DFT results

crystal & space group & system & method & remark & result & expt. \\
\hline
hexagonal WTiCrC$_{3}$ & P-6m2, hexagonal & P-6m2 order with 14% unlike pairs & PET-OMat-S (machine-learned potential) & - & mean atomic volume 10 Å^3/atom & - \\
orthorhombic Hf$_{6}$Co$_{4}$Cu$_{5}$Au & Amm2, orthorhombic & -2.4% uniaxial strain along [001] & CHGNet 0.3.0 (machine-learned potential) & - & E$_{strain}$ 1.862 meV/atom; uniaxial stress (tension positive) -1.534 GPa & - \\
orthorhombic ZnCoO$_{2}$ & Pmmm, orthorhombic & - & PBEsol+U & - & net magnetic moment μ 0.0 μB/atom & - \\
LiVRuSi & F-43m & on the lattice of LiTaRuSi & GW (G0W0@r2SCAN) & - & theoretical band gap 0.6 eV & - \\
orthorhombic Mn$_{6}$C$_{2}$O & Cmmm, orthorhombic & - & HSE & doubtful: it includes the strain energy of another functional's geometry & energy difference ΔE with respect to the P42/mnm ordered configuration -65.54 meV/atom & - \\
triclinic C$_{18}$H$_{10}$Cl$_{2}$O$_{2}$S$_{2}$ & P-1, triclinic & -3.6% uniaxial strain along [100], other dimensions held & DFT-LDA & doubtful & direction-averaged hole mass m$_{h}$ (harmonic mean) 7.405 mₑ & - \\
monoclinic CaPb$_{3}$Ge$_{2}$O$_{8}$ & C2, monoclinic & -0.5% uniaxial strain along [010] & DD-r2SCANH & - & theoretical E$_{g}$ (direct) 4.916 eV & - \\
rhombohedral C$_{5}$N$_{4}$ & R3c, rhombohedral & - & HSE06+BSE & doubtful: the result may have an error that comes from the set-up or the analysis & E$_{opt}$ (first bright exciton) 5.401 eV & - \\
tetragonal HfPd$_{9}$Ga$_{2}$ & P4/mmm, tetragonal & - & HISS & - & mean atomic volume 15 Å^3/atom & - \\
trigonal W$_{2}$Ru$_{7}$Pt & P3m1, trigonal & - & BLYP & - & DOS near E$_{F}$ (about ±0.2 eV) 0.879 states/eV per atom & - \\
AuZnGa2 & Cmcm & on the lattice of CuZnGa2 & GGA-PBEsol & - & theoretical band gap 0.0 eV & - \\
RbCuInF6 & P-31m & - & SevenNet-0 (machine-learned potential) & - & heat of formation -2.2 eV/atom & - \\
tetragonal Ti$_{5}$Ru$_{3}$ & P4/mmm, tetragonal & +2.4% biaxial strain in the (100) plane, other dimensions held & r²SCAN & - & avg. NN distance r$_{NN}$ 2.679 Å; minimum first-shell distance around Ru 2.674 Å; longest Ru bond length in the first coordination shell 2.697 Å & - \\
tetragonal K$_{2}$MgCl$_{2}$I$_{2}$ & I4/mmm, tetragonal & - & GGA-PBEsol & - & mean atomic volume 31 Å^3/atom & - \\
Cu5Al3 & P3m1 & - & r²SCAN & without LO-TO splitting & highest optical phonon frequency at Γ 349 cm-1 & - \\
orthorhombic Hf$_{4}$CN$_{3}$ & Cmmm, orthorhombic & - & revTPSS & doubtful: it includes the strain energy of another functional's geometry & heat of formation -1.7 eV/atom & - \\
orthorhombic KTaO$_{3}$ & Cmmm, orthorhombic & - & SevenNet-0+D3(BJ) (machine-learned potential) & - & mean atomic volume 14 Å^3/atom & KTaO3 (Pm-3m): volume 12.69 Å³/atom (298 K, diffraction) \\
tetragonal Sr$_{4}$CaZn & P4/mmm, tetragonal & - & r²SCAN & - & DOS near E$_{F}$ (about ±0.2 eV) 1.157 states/eV per atom & - \\
orthorhombic Ge$_{2}$Si$_{3}$C$_{7}$ & Amm2, orthorhombic & at 2 GPa & rev-vdW-DF2 & - & mean atomic volume 13 Å^3/atom & - \\
rhombohedral KBrF$_{2}$ & R-3m, rhombohedral & - & SCAN & - & m$_{e}$* 1.06 mₑ & - \\
orthorhombic Ru$_{3}$Ir$_{4}$Co & Amm2, orthorhombic & +3% uniaxial strain along [100], other dimensions held & MACE-MPA-0 (machine-learned potential) & - & E$_{strain}$ 20.60 meV/atom; uniaxial stress (tension positive) 15.32 GPa & - \\
monoclinic VMo$_{2}$PtTe$_{8}$ & P2/m, monoclinic & - & r2SCAN+rVV10 & - & heat of formation -0.2 eV/atom & - \\
hexagonal Nb$_{2}$SN & P6$_{3}$/mmc, hexagonal & - & PET-OMat-S (machine-learned potential) & - & arithmetic mean of the Voigt and Reuss shear moduli 43.81 GPa; VRH Young's modulus 120.2 GPa; elastic constant C$_{11}$ 177.2 GPa; elastic constant C$_{12}$ 132.9 GPa; elastic constant C$_{13}$ 136.8 GPa; elastic constant C$_{33}$ 265.0 GPa & - \\
monoclinic Zn$_{2}$SnAs$_{3}$ & Cc, monoclinic & - & r²SCAN & - & DOS near E$_{F}$ (about ±0.4 eV) 0.383 states/eV per atom & - \\
tetragonal scheelite BiVO4 & I41/a & +1.6% biaxial strain in the (001) plane & WC & - & direction-averaged hole mass m$_{h}$ (harmonic mean) 1.153 mₑ & - \\
Pd2Ir3Ni2 & R3m & on the lattice of Pd2Co3Ni2 & r²SCAN & - & DOS near E$_{F}$ (about ±0.2 eV) 1.078 states/eV per atom & - \\
Ta4OsFe3 & P4/mmm & - & HSE & - & theoretical band gap 0.0 eV & - \\
cubic Ir$_{2}$ZnAl & Pm-3m, cubic & - & MACE-MPA-0 (machine-learned potential) & - & speed of sound (shear waves, polycrystal) 2.759 km s⁻¹; Debye temperature Θ$_{D}$ from the average sound velocity 383.0 K & - \\
monoclinic HfZrTiRuN$_{4}$ & P2/m, monoclinic & +3% biaxial strain in the (001) plane & GGA-PBEsol & - & mean atomic volume 11 Å^3/atom & - \\
monoclinic K$_{2}$CN$_{2}$ & C2/m, monoclinic & - & GGA-PBEsol & - & Debye temperature Θ$_{D}$ from the average sound velocity 324.5 K & - \\
Sn2Te2Se & Cmc21 & -2.25% uniaxial strain along [100], other dimensions held & PET-MAD-S 1.6 (machine-learned potential) & - & E$_{strain}$ 3.160 meV/atom; uniaxial stress (tension positive) -1.430 GPa & - \\
orthorhombic MgSnO$_{3}$ & Cmcm, orthorhombic & - & HSE & - & theoretical band gap 3.7 eV & MgSnO3 (phase not stated): optical gap 3.38 eV (film, direct allowed, spray-deposited from 1:1 Mg:Sn solution, annealed at 500 C, Tauc plot) \\